BaSe3 [P-421m], +3% uniaxial strain along [100] | DFT-LDA | energy relative to the unstrained cell 2.512 meV/atom | uniaxial stress, positive in tension 1.099 GPa
CdZnS2 [P3m1, #156] | DFT-LDA | hole mass (harmonic mean over directions) 0.394 m_e
AuAgTe4 [P2/c, #13], biaxially strained by -4.5% in the (100) plane | GGA-PBEsol | lattice constant a 8.900 Å | lattice constant b 4.170 Å | lattice constant c 9.648 Å | density 9.043 g/cm³ | mean distance to the nearest neighbour 2.793 Å | shortest distance from Ag to its first shell of neighbours 2.813 Å; vs experimental value: AuAgTe4 (P2/c): b = 4.478 Å (X-ray structure refinement, on the paper's own axes); unstrained AuAgTe4 (P2/c): density = 8.1 g/cm³
WMoS6 [P4/mmm, #123] | PET-MAD-S 1.6 (machine-learned potential) | lowest optical phonon at the zone centre (negative if imaginary) -31.39 cm⁻¹
cotunnite-type SrH2 [Pnma, #62], biaxially strained by -1.2% in the (001) plane | GGA-PBE (remark: without LO-TO splitting) | highest zone-center phonon frequency 1049 cm-1
N-phase NaNbO3, +1.5% axial strain in the [0001] direction | HSE06@PBE | calculated smallest direct gap 4.774 eV; vs experimental value: unstrained NaNbO3 (Pbcm): smallest direct gap = 4.45 eV (295 K, spectroscopic ellipsometry)
Ba6GeN2Te [P-6m2], +1% biaxial strain in the (0001) plane, other dimensions held | GGA-PBE | energy relative to the unstrained cell 1.216 meV/atom | mean in-plane stress, positive in tension 0.598 GPa
MnFeBr4, atomically thin sheet | HSE06 hybrid DFT | net magnetic moment 1.50 μB/atom
Ta2VC3 [P-3m1, #164] | PET-OMat-S (machine-learned potential) | volume 10.5 Å³/atom
Ca3ZrTi2O9 [P4/mmm, #123] | GGA-PBEsol | mean electron effective mass 0.60 m_e
CoNiAl2 [Cmmm, #65] | MEAM (force field) (remark: doubtful: it relaxed to a cell whose proportions differ from the given one's by over 8%) | lowest optical phonon at the zone centre (negative if imaginary) 127.1 cm⁻¹
HgS [F-43m], on the lattice of HgSe | PBE+D3(BJ) | calculated band gap 0.00 eV; vs experimental value: HgS (F-43m): optical gap = 0.54 eV (film, absorption edge from transmission and reflection)
HfTiO4 [Pc], +1% biaxial strain in the (001) plane | GW (G0W0@PBEsol) | calculated smallest direct gap 4.710 eV
CsKCrF6 [F-43m, #216] | DFT-LDA | density of states within about 0.2 eV of the Fermi level 0.824 states/eV per atom | spin polarisation near the Fermi level 100 %
ScPS4 [I-4, #82] | PET-OMAD-S (machine-learned potential) | elastic constant C11 42.23 GPa | elastic constant C12 24.23 GPa | elastic constant C13 11.84 GPa | elastic constant C33 23.61 GPa | elastic constant C44 13.06 GPa
CoCuAl5 [Cm, #8] | GGA-PBEsol | volume 14.0 Å³/atom